First-principles data

According to DFT-PBEsol, AuTlSe2 [C2] has a cell volume per atom of 27.1 Å³/atom.
At the DFT-PBEsol level, rhombohedral Al$_{7}$P$_{2}$As$_{3}$Sb$_{2}$ [R3m] shows a cell volume per atom of 23.8 Å³/atom.
According to PET-OMAD-S+D3(BJ) (machine-learned potential), cubic TiAuIn [F$\bar{4}$3m] (+2% biaxial strain in the (001) plane) has a cell volume per atom of 20.0 Å³/atom.
According to DFT-PBEsol, orthorhombic TaPt$_{2}$ [Immm] has a cell volume per atom of 15.6 Å³/atom. In the lab, TaPt2 (Cmcm) shows a volume of 15.90 Å³/atom (diffraction).
At the DFT-PBEsol level, tetragonal TiZrCrRu [P4mm] shows a cell volume per atom of 15.3 Å³/atom.
According to DFT-HSE06, monoclinic Zn$_{2}$Ge$_{2}$P$_{3}$Sb [C2] has a cell volume per atom of 22.0 Å³/atom.
At the PET-OMAD-S (machine-learned potential) level, orthorhombic Y$_{2}$Ir$_{2}$In [Immm] shows a cell volume per atom of 21.0 Å³/atom.
According to DFT-r2SCAN, cubic HfNi$_{4}$Pt [F$\bar{4}$3m] has a cell volume per atom of 12.5 Å³/atom.
According to DFT-r2SCAN, LuRh2PtB [P4/mmm] has a cell volume per atom of 14.6 Å³/atom.
According to PET-OMAD-S+D3(BJ) (machine-learned potential), trigonal GaBP$_{2}$ [P3m1] (+3% biaxial strain in the (0001) plane) has a cell volume per atom of 15.9 Å³/atom.
At the DFT-HSE06 level, rhombohedral Ga$_{2}$Al$_{2}$BAs$_{5}$ [R3m] shows a cell volume per atom of 21.1 Å³/atom.
At the DFT-r2SCAN level, trigonal W$_{2}$V$_{4}$C$_{5}$Si [P3m1] shows a cell volume per atom of 10.3 Å³/atom.
At the SevenNet-l3i5 (machine-learned potential) level, tetragonal LaAu$_{4}$ZnIn [I$\bar{4}$m2] shows a cell volume per atom of 20.7 Å³/atom.
According to PET-MAD-S 1.6 (machine-learned potential), tetragonal Sc$_{2}$AlN$_{3}$ [I4/mmm] (+1.5% uniaxial strain along [001]) has a cell volume per atom of 10.5 Å³/atom.
At the DFT-HSE06 level, Hf2ZrTiO8 [Cmm2] (-2.4% biaxial strain in the (001) plane) shows a cell volume per atom of 11.7 Å³/atom.
According to r2SCAN+D3(BJ), trigonal IrTeI [P3m1] has a cell volume per atom of 27.8 Å³/atom.
At the DFT-r2SCAN level, tetragonal MgZn$_{4}$SSe$_{4}$ [I$\bar{4}$m2] (-2% uniaxial strain along [001]) shows a cell volume per atom of 22.6 Å³/atom.
At the DFT-r2SCAN level, Ti2N2O [I4/mmm] shows a cell volume per atom of 14.2 Å³/atom.
At the DFT-PBEsol level, NbV2Mo [C2] shows a cell volume per atom of 14.7 Å³/atom.
According to rSCAN, TlPbTeCl [R3m] has a cell volume per atom of 34.6 Å³/atom.
According to DFT-HSE06, NbOsP [F-43m] has a cell volume per atom of 16.6 Å³/atom.
At the DFT-r2SCAN level, trigonal Zr$_{2}$MoC$_{2}$N [P$\bar{3}$m1] shows a cell volume per atom of 11.8 Å³/atom.
According to SOGGA, rhombohedral GaSbAs$_{2}$ [R$\bar{3}$m] has a cell volume per atom of 20.8 Å³/atom.
According to DFT-PBEsol, rhombohedral HgSe (mercuric selenide) [R3m] has a cell volume per atom of 28.9 Å³/atom. When HgSe (F-43m) is measured, the volume is 28.15 Å³/atom (diffraction).